Simulation summary

Within r2SCAN with HSE06 band edges, a Ti-on-Bi antisite defect in α-bismuth tetratitanate (growth conditions most conducive to defect formation) (remark: further charges may be stable) is found to have a defect formation energy ΔH_D,q (q = +1, E_F = E_V) of -0.52 eV. Within r2SCAN+rVV10, Ba5P3 (P63/mcm) is found to have an energy above hull (E_hull) of 0.0 meV per atom and a cohesive energy of 3.91 eV atom⁻¹. Within r²SCAN, CaEu2IrO6 (P21/c) is found to have an EFG V_zz (Ir) of -10.9 ×10²¹ V/m² and an Ir-site field-gradient asymmetry parameter of 0.36. F6GaRb2W (Fm-3m) was studied in r2SCAN + SOC, where its μ_orb of W (spins ∥ [1 1 −1]) equals -0.228 μB, its μ_orb of F (spins ∥ [1 1 −1]) equals 0.004 μB, its μ_orb of W (spins ∥ [1 −1 0]) equals -0.227 μB and its μ_orb of F (spins ∥ [1 −1 0]) equals 0.004 μB. The 197Au Mössbauer effect in AuCa2Ga7 (P-4m2) was studied in r²SCAN, where its quadrupolar splitting for Au equals -1.54 mm/s, its EFG V_zz (Au) equals -14.5 ×10²¹ V/m² and its Au-site field-gradient asymmetry parameter equals 0.00. Within r2SCAN with HSE06 band edges, a Mn atom occupying an Al lattice site in AlO4RbSi (Pna21) (growth conditions most conducive to defect formation) is found to have an energy of defect formation with the Fermi level at the gap centre of 0.69 eV. Bi2LiMnO6 (R3) was studied in r2SCAN + SOC, where its Mn orbital magnetic moment (spin quantization axis along c) equals -0.017 μB and its m_L(Mn) with spins along the a direction equals -0.018 μB. Within r²SCAN, barium aluminum oxide (Ama2) (for T = 300 K) is found to have an a-axis κ_ph within one 100 nm crystallite of 2.8 W/m-K and a lattice thermal conductivity along the c axis within a single 100 nm grain of 1.4 W/m-K. Within r²SCAN, the 193Ir Mössbauer effect in Cl2F4IrK (P42/mcm) is found to have a quadrupolar splitting for Ir of 6.14 mm/s, an EFG V_zz (Ir) of 39.8 ×10²¹ V/m² and an Ir-site field-gradient asymmetry parameter of 0.03. Within r²SCAN, the 193Ir Mössbauer effect in CuIrMg3PtY3 (P-6) is found to have a quadrupolar splitting for Ir of 3.22 mm/s, an EFG V_zz (Ir) of 20.9 ×10²¹ V/m² and an Ir-site field-gradient asymmetry parameter of 0.00. The 193Ir Mössbauer effect in CaIr4Mg (F-43m) was studied in r²SCAN, where its quadrupolar splitting for Ir equals -2.77 mm/s, its EFG V_zz (Ir) equals -18.0 ×10²¹ V/m² and its Ir-site field-gradient asymmetry parameter equals 0.00. BaNi2 (P21/m) was studied in r2SCAN + SOC, where its magnetocrystalline anisotropy K equals 0.27 MJ/m³ and its MAE equals 0.069 meV per magnetic atom. When BaCrO4 (Pnma) is measured, the band gap is 2.63 eV (powder, UV-visible diffuse reflectance). BaCrO4 (Pnma) (on the r2SCAN structure) was studied in G0W0 from HSE06, where its computed E_gap equals 5.36 eV. Within r2SCAN+U, EuIn4Ir (Cmcm) is found to have an AFM ordering temperature (T_N) of 12 K, a mean-field ordering temperature of 23 K, a θ_CW of -22 K, an energy span of the magnon dispersion of 2.2 meV and a max. magnon speed of 1.3 km s⁻¹. Holes in Mg4CdSe5 (P3m1) was studied in HSE06 + SOC, where its peak τ-scaled power factor σS²/τ at 300 K under the constraint abs(S) ≥ 100 μV K⁻¹ equals 1.4 ×10¹⁰ W/(m K² s) and its peak τ-scaled power factor σS²/τ at 600 K under the constraint abs(S) ≥ 100 μV K⁻¹ equals 6.0 ×10¹⁰ W/(m K² s). a Ta3Mn/amorphous SiO2 gate stack was studied in r²SCAN (remark: a learned potential made the glass), where its work per unit area to separate the interface without relaxation equals 2.644 J/m². MoSe4Te4W3 (P3m1) was studied in r2SCAN + SOC, where its valence-band spin-splitting energy equals 460 meV and its conduction band spin-splitting energy equals 21 meV. Within HSE06 + SOC, AsBa2NZn (P21/m) is found to have an intrinsic electrical conductivity divided by the relaxation time at 600 K of 5.2e-05 ×10¹⁸ per Ω m s. Within r2SCAN+rVV10, sillenite Bi12GeO20(100) with an orthorhombic MgTi2O5(110) overlayer is found to have a W_sep of 0.92 J/m² and an interfacial dipole of 1.60 eV. Pd5Pt6Rh (Immm) was studied in r2SCAN + SOC, where its Rh orbital moment for magnetization along the b axis equals 0.073 μB and its m_L(Rh) with spins along the a direction equals 0.047 μB. The 197Au Mössbauer effect in AuK3Sn4 (Pmmn) was studied in r²SCAN, where its quadrupolar splitting for Au equals -4.30 mm/s, its EFG V_zz (Au) equals -40.3 ×10²¹ V/m² and its Au-site field-gradient asymmetry parameter equals 0.20. Within r2SCAN + SOC, Co2FeTa (P4/mmm) is found to have a Ta orbital magnetic moment (spin quantization axis along c) of -0.019 μB, a m_L(Ta) with spins along the a direction of -0.014 μB and a m_L(Fe) with spins along the a direction of 0.046 μB. Within HSE06 + SOC, marcasite FeTe2 (Pnnm) is found to have an equilibrium electron-hole pair density of the undoped crystal at 600 K of 2.9e+15 cm^-3 and an equilibrium electron-hole pair density of the undoped crystal at 900 K of 2.3e+17 cm^-3. AuLa3O (Cmcm) was studied in r2SCAN+rVV10, where its plasma frequency equals 1.89 eV, its root-mean-square Fermi velocity equals 2.46 ×10⁵ m/s, its ρ·λ equals 37.1 ×10⁻¹⁶ Ω m², its minimum unscreened plasma frequency equals 1.59 eV, its ω_p,max equals 2.28 eV and its ρ × λ (best axis) equals 25.4 ×10⁻¹⁶ Ω m². Within GW (G0W0 from HSE06), MoO8V2 (C2/m) is found to have a computed E_gap of 0.73 eV. Within r2SCAN + SOC, ZrCoPtIn (F-43m) is found to have a Pt orbital magnetic moment (spin quantization axis along c) of 0.021 μB. P-type carriers in silver(I) dicyanamide (P3121) was studied in r2SCAN + SOC, where its Seebeck coefficient at 600 K and a carrier concentration of 1e+18 cm⁻³ equals 820 μV/K, its Seebeck coefficient at 600 K and a carrier concentration of 1e+19 cm⁻³ equals 621 μV/K, its Seebeck coefficient at 600 K and a carrier concentration of 1e+20 cm⁻³ equals 424 μV/K and its Seebeck coefficient at 600 K and a carrier concentration of 1e+21 cm⁻³ equals 231 μV/K. Cl8Mo2O (C2/m) was studied in r2SCAN+U+rVV10 shifted to the HSE06 gap, where its direct absorption onset at α = 10 μm⁻¹ equals 1.48 eV and its coefficient of direct absorption for 589 nm light equals 15 per μm. Within r²SCAN, the 197Au Mössbauer spectrum of Pd4Cu5Au (P4/mmm) is found to have a quadrupolar splitting for Au of -0.72 mm/s, an EFG V_zz (Au) of -6.82 ×10²¹ V/m² and an Au-site field-gradient asymmetry parameter of 0.00. Within r2SCAN + SOC, MnNiPtRh (Pmmm) is found to have a Mn orbital moment for magnetization along the b axis of 0.033 μB, a Ni orbital moment for magnetization along the b axis of 0.048 μB, a Rh orbital moment for magnetization along the b axis of 0.031 μB, a Pt orbital moment for magnetization along the b axis of 0.049 μB and a m_L(Mn) with spins along the a direction of 0.026 μB. Within r2SCAN+rVV10 and r2SCAN, Ag3Al2InSe6 (I-4) is found to have a polaron-renormalized hole effective mass of 0.81 m_e. Within r²SCAN, Ba2Mg6RhZn (R-3m) is found to have a density of states at the Fermi level of 0.56 per eV per atom.